Calculated properties

r2SCAN+rVV10 predicts that a neutral sulfur-site vacancy (site 1 of 7) in rhombohedral MoNb₃S₇Se (space group R3m, No. 160) (pure-element reservoirs, 36-atom supercell) has an energy of formation of 3.6 eV. PET-MAD-S 1.6 (machine-learned potential) gives tetragonal At₂Cl₂Cs₂Pb (space group I4/mmm, No. 139) a compression modulus of 14 GPa. r2SCAN+rVV10 predicts that trigonal Au₆Ca₂Sb(101̄0) (space group P3̄m1, No. 164) (film 5.5 angstroms in thickness) (remark: doubtful) has a density of electronic states g(E) within roughly 0.2 eV on either side of the Fermi level of 0.401 states/eV per atom. MACE-MPA-0 (machine-learned potential) gives substitutional arsenic on the germanium site (6-fold site) in monoclinic CuGe₂Mn₂ (space group P2/c, No. 13) (1 in every 12 substituted) a substitution energy E_sub of 0.0 eV. r2SCAN gives a 2D form of ClHf₆Se₁₉Ti₂Zr₂ a density of electronic states g(E) within roughly 0.4 eV on either side of the Fermi level of 0.279 states/eV per atom. TPSS gives orthorhombic GePtTe(0 1 0) (space group Pca2₁, No. 29) (film 12.6 angstroms in thickness) (remark: doubtful: it includes the strain energy of another functional's geometry) a surface energy σ of 0.6 J/m2. rev-vdW-DF2 gives substitutional tungsten on the tantalum site in D022 Al₃Ta (1 in every 9 substituted) (remark: doubtful: it includes the strain energy of another functional's geometry) a substitution energy E_sub of 0.9 eV. PBEsol predicts that orthorhombic AgAl₂Au₃ (space group Amm2, No. 38) has a mean separation ⟨d⟩ between silver and its 14 closest neighbors of 2.952 Å. r2SCAN gives monoclinic Ag₄AsK₄P₃Rb₄ (space group Cm, No. 8) an E_form of -0.4 eV/atom. HISS+SOC gives tetragonal AgAl₄Cu₃Pt₂Rh₂Ti₄ (space group I4̄2m, No. 121) (remark: doubtful: it includes the strain energy of another functional's geometry) a ΔE_mix vs. P4̄m2 Ti₂RhPtCu₂Al₂ and P4̄m2 Ti₂RhPtAg₂Al₂ of 4.980 meV atom⁻¹. r2SCAN+D3(BJ) gives a neutral oxygen-site vacancy (site 1 of 7) in triclinic Cu₃Ge₅K₂O₁₄ (space group P1̄, No. 2) (pure-element reservoirs, 48-atom supercell) an energy of formation of 3.2 eV. HSE06 predicts that substitutional lithium on the indium site in TiAl3-type InPd₃ (1 in every 8 substituted) (remark: doubtful) has a substitution energy E_sub of 1.5 eV. r2SCAN predicts that a neutral carbon interstitial in tetragonal HfZn₈ (space group I4/mmm, No. 139) (periodic cell with 27 atoms) has a density of electronic states g(E) within roughly 0.4 eV on either side of the Fermi level of 0.303 states/eV per atom. PBEsol predicts that substitutional oxygen on the fluorine site in a sheet of CuF₃ (1 in every 24 substituted) has a net spin magnetization integrated over the cell of 17 μ_B and a largest atomic spin magnetic moment of 1.250 μ_B. WC gives monoclinic AlCu₄GaNi₆ (space group C2/m, No. 12) (remark: doubtful: it includes the strain energy of another functional's geometry) an E_form of -0.2 eV/atom. optB88-vdW gives tetragonal Au₄InSb₂Sn(1 0 0) (space group I4/mmm, No. 139) (film 14.1 angstroms in thickness) (remark: doubtful) a density of electronic states g(E) within roughly 0.2 eV on either side of the Fermi level of 0.486 states/eV per atom. r2SCAN+D3(BJ) predicts that substitutional cadmium on the lithium site in trigonal H₆Li₂O₆Pt (space group P3̄, No. 147) (1 in every 6 substituted) has a calculated widest gap in the density of states around EF of 2.325 eV and a calculated E_LUMO − E_HOMO of 0.000 eV. HSE06 gives hexagonal InGaO3 (space group P63/mmc) an a of 3.317 Å, a c lattice constant of 12.04 Å, a crystallographic density Dx of 6.729 g/cc, an average nearest-neighbour interatomic distance of 1.987 Å and a mean separation ⟨d⟩ between indium and its 6 closest neighbors of 2.184 Å. As measured, it has a = 3.31, c = 12.039 Å (diffraction). HISS gives Ti4Au4Al3Tl (space group P-43m) a compression modulus of 135 GPa. PBEsol gives monoclinic Na₂ScSe₄Y (space group P2/m, No. 10) a calculated widest gap in the density of states around EF of 1.371 eV and a calculated E_LUMO − E_HOMO of 1.371 eV. r2SCAN predicts that a neutral Br vacancy in TlCdSbBr6 (space group P312) (27-atom cell, from the pure elements) has an energy of formation of 2.4 eV. LDA predicts that tetragonal NaO₂Tl(1 0 1) (space group I4₁/amd, No. 141) (film 12.8 angstroms in thickness) has an electron affinity of 4.0 eV. PBEsol gives Pb substituting for Sn (next to 1 Ge, 2 Si and 1 Sn) in Sn2GeSi2 (space group P-1) (1 in 12) a substitution energy E_sub of 0.6 eV. BLYP predicts that monoclinic AsI₅Pb₄ (space group C2/m, No. 12) has a me* of 0.23 m0.